First-principles data

PET-OMat-S (machine-learned potential) run on Cu3SbTe4 (Pm-3m) finished: formation energy = 0.19 eV per atom
DFT (LDA) run on ordered W0.5Mo0.5S2 (P-6m2) finished: formation energy = -1.06 eV per atom
DFT-r2SCAN run on InAlPAs (R3m) finished: formation energy = -0.50 eV per atom
DFT-PBE run on V5CN4 (I4/m) finished: formation energy = -0.91 eV per atom
PET-OMat-S (machine-learned potential) run on TbIrSi2 (Immm) finished: formation energy = -0.95 eV per atom
DFT (LDA) run on TiTaAgCu2 (I4mm) (remark: doubtful: it includes the strain energy of another functional's geometry) finished: formation energy = 0.09 eV per atom
PET-OMat-S+D3(BJ) (machine-learned potential) run on ZrGeSiN4 (Cm) finished: formation energy = -0.76 eV per atom
DFT-PBE run on Pb3Si5 (P3m1) finished: formation energy = 0.30 eV per atom
DFT-PBE run on LiPSe2 (P4/mmm) finished: formation energy = -0.33 eV per atom
DFT-PBE run on w-BN (P63mc) finished: formation energy = -1.43 eV per atom [experiment: formation enthalpy -263.2 kJ/mol (powder, 298.15 K, fluorine bomb calorimetry)]
DFT-PBEsol run on SiC (R3m) finished: formation energy = -0.10 eV per atom [experiment: SiC (β, cubic, F-43m): formation enthalpy -65.3 kJ/mol (298 K)]
DFT (LDA) run on B2NSb (P-6m2) finished: formation energy = 1.53 eV per atom
DFT (LDA) run on AlB5N6 (Amm2) finished: formation energy = -1.31 eV per atom
MACE-MPA-0+D3(BJ) (machine-learned potential) run on NaLaTe2 (R-3m) finished: formation energy = -1.40 eV per atom
PET-OMAD-S (machine-learned potential) run on In5SbSe9, nanosheet finished: formation energy = -0.44 eV per atom
PET-OMat-S (machine-learned potential) run on PtPdNi2Si2Ge2 (Pm) finished: formation energy = -0.43 eV per atom